Computed values

DFT-PBEsol gives In$_4$GaP$_2$As$_3$ (space group R3m, rhombohedral) an atomic volume of 26.0 A^3/atom.

DFT-r2SCAN predicts that In$_4$SbP$_3$ (space group P$\bar{4}$3m, cubic) has an atomic volume of 27.9 A^3/atom.

DFT-PBEsol gives Hf$_2$Au (space group I4/mmm, tetragonal) an atomic volume of 19.8 A^3/atom. Experiment gives Hf2Au (I4/mmm) a volume of 20.19 Å³/atom (diffraction).

DFT-PBE gives H$_4$MnO$_2$Br$_2$ (space group C2/m, monoclinic) an atomic volume of 16.2 A^3/atom.

rigid-ion Morse (force field) predicts that Li$_2$SiO$_3$ (space group Cmc2$_1$, orthorhombic) has an atomic volume of 10.0 A^3/atom. When Li2SiO3 (Cmc21) is measured, the volume is 9.84 Å³/atom (diffraction).

PET-MAD-S 1.6 (machine-learned potential) gives Rb$_2$CaHfSe$_4$ (space group C2/m, monoclinic) an atomic volume of 29.2 A^3/atom.

DFT-PBE gives Sc$_3$AlN$_4$ (space group Pm$\bar{3}$m, cubic) an atomic volume of 10.9 A^3/atom.

DFT-PBEsol gives MgZnO$_2$ (space group R$\bar{3}$m, rhombohedral) an atomic volume of 9.5 A^3/atom.